First-principles data

Task: estimate the DFT (PBE) result for Pb3Bi(PO4)3 (Cc).
Answer: unit cell dimension a 10.594 Å, b-axis length 14.957 Å, c-axis length 9.159 Å and lattice parameter β 125.27 °

Task: estimate the PBE+U result for 1T-CrTe2 (P-3m1).
Answer: spin moment of chromium 3.52 Bohr magnetons

Q: What does HSE06+D3 give for vacancy-ordered double perovskite rubidium hexabromostannate(IV) (Fm-3m, #225)?
A: The unit cell dimension a is 10.517 Å.
In the lab, Rb2SnBr6 (Fm-3m) shows a = 10.6 Å (J1_1 (K2PtCl6 type), diffraction).

Q: What does HSEsol give for GdRh2 (Fd-3m, #227)?
A: The formation energy per atom is -0.81 eV/atom.
As measured, it has a formation enthalpy of -196.2 kJ/mol (powder, direct synthesis calorimetry).

Task: estimate the AM05 result for cubic Laves phase Al2Ca.
Answer: unit cell dimension a 7.933 Å
In experiments on it, a = 8.04 Å (C15 (Cu2Mg type), diffraction).

Q: What does r2SCAN0 give for B3CsGeO7 (Pna21, #33) (on the r2SCAN structure)?
A: The theoretical E_gap is 7.85 eV.
When it is measured, the band gap is 5.76 eV.

Task: estimate the AM05 result for Ge2MnNa2Se6 (I4/mcm, #140).
Answer: theoretical minimum direct band gap 1.06 eV

Q: What does DFT (PBEsol) give for Tl6SeI4 (thallium selenide iodide) (P4/mnc, #128)?
A: The formation energy per atom is -0.52 eV/atom.
When Tl6SeI4 (P4/mnc) is measured, the formation enthalpy is -609.7 kJ/mol (298 K, EMF).

Task: estimate the DFT (PBEsol) result for rhombohedral Bi (R-3m).
Answer: longitudinal velocity of sound 2.51 km s⁻¹, vT 1.33 km s⁻¹ and Debye temperature θD 131 K
Experimentally, it has a longitudinal speed of sound of 2.18 km/s (bulk (plate) velocity), a transverse speed of sound of 1.1 km/s (293 K, isotropic solid) and a Debye temperature of 120 K (moderate-temperature value).

Task: estimate the r2SCAN+D3 result for half-Heusler titanium cobalt antimonide.
Answer: spin moment of titanium 0.00 Bohr magnetons and spin moment of cobalt 0.00 Bohr magnetons

Q: What does r2SCAN+rVV10 give for YAG (yttrium aluminium garnet)?
A: The formation energy per atom is -3.63 eV/atom.
As measured, Y3Al5O12 (Ia-3d) has a formation enthalpy of -7177 kJ/mol, or -3.719 eV/atom (298 K, calorimetry).

Task: estimate the optB86b-vdW result for antifluorite dilithium telluride.
Answer: volume per atom 22.8 Å3/atom
In the lab, it shows a volume of 22.93 Å³/atom (diffraction).

Q: What does DFT (PBE) give for cubic strontium titanium trioxide?
A: The unit cell dimension a is 3.936 Å.
As measured, it has a = 3.905 Å (perovskite, 298 K).

Task: estimate the DFT-LDA result for AlN3Ti4 (P63/mmc, #194).
Answer: formation energy per atom -1.80 eV/atom

Q: What does rVV10 give for pyrite-type manganese ditelluride?
A: The formation energy per atom is -0.05 eV/atom.
When it is measured, the formation enthalpy is -123.4 kJ/mol, or -0.4263 eV/atom (cubic, 298 K).

Q: What does OFR2 give for gamma-Ge3N4 (Fd-3m)?
A: The second-order elastic constant C33 is 380 GPa, the second-order elastic constant C44 is 224 GPa and the second-order elastic constant C66 is 224 GPa.